Computed values

- Cd₃BeSe₄ in R3m: r2SCAN meta-GGA theoretical lowest direct bandgap 1.335 eV
- GaAl₃N₄ in P4̄m2: r2SCAN meta-GGA theoretical energy gap 3.8 eV [expt.: Al0.75Ga0.25N (alloy, wurtzite, P63mc): band gap 5.25 eV (film, 300 K, deep-UV photoluminescence)]
- ZnCd₂Se₃ in P3m1, [0001] axis strained uniaxially by -1%: PET-OMAD-S (machine-learned potential) strain energy 0.552 meV atom⁻¹, uniaxial stress σ (positive in tension) -0.685 GPa
- Ti₃Rh in Fm3̄m: r2SCAN meta-GGA (remark: not the ground state; doubtful) largest local spin magnetic moment μ_spin 1.493 μ_B
- chalcopyrite CdSnAs₂, under biaxial strain of -1.5% in the (100) plane: SG4 lowest optical-branch frequency at the BZ center (negative for an imaginary mode) 31.70 cm-1
- Rb2LaBiSe4 in P2/m: WC hole effective mass mh* harmonically averaged over directions 0.604 m₀
- MgScGe₂ in P4/mmm: MACE-MPA-0 (machine-learned potential) (remark: without LO-TO splitting) highest-frequency Γ mode without LO–TO splitting 263 cm-1
- A15 Mo₃Al: TM density of states within about 0.4 eV of the Fermi energy 0.436 states/eV per atom
- HfIrAg₂ in P4/mmm: PET-OMAD-S (machine-learned potential) VRH shear modulus G 57.87 GPa, isotropic Young's modulus in the Voigt–Reuss–Hill (VRH) scheme 156.4 GPa, single-crystal elastic constant C11 251.8 GPa, single-crystal elastic constant C12 190.9 GPa, single-crystal elastic constant C13 128.0 GPa, single-crystal elastic constant C33 208.7 GPa
- Si₄C₃Ge in I4̄2m, [001] axis strained uniaxially by +1.6%: PBEsol on HSE06 bands+SOC electron mobility parallel to the applied stress at 300 K 5486 cm2/V·s
- Zr6Al3CN2 in C2/m: HSE12s lowest optical-branch frequency at the BZ center (negative for an imaginary mode) 128.2 cm-1
- KY₂NbO₆ in C2/m: HSE06 hybrid DFT formation energy -3.2 eV per atom
- Rh₂In₃ in P3̄m1, 8 GPa: r2SCAN+rVV10 theoretical energy gap 0.0 eV
- YScAg4 in C2/m, +0.5% biaxial strain in the (010) plane: HSE06 hybrid DFT theoretical energy gap 0.0 eV
- SnTe in P42/mmc: r2SCAN meta-GGA atomic volume 37 Å^3/atom [expt.: SnTe (Fm-3m): volume 31.45 Å³/atom (diffraction)]
- NaLi₂P in R3m: mBJ+SOC theoretical energy gap 1.8 eV